Calculated properties

crystal & symmetry & theory & a-axis length [Å] & unit-cell edge length b [Å] & c-axis lattice parameter [Å] & observed \\
\hline
CsCuZrS3 & Cmcm & rVV10 & 3.814 & 15.343 & 9.917 & a = 3.781 Å (single crystal, 293 K, single-crystal X-ray diffraction, on the paper's own axes) \\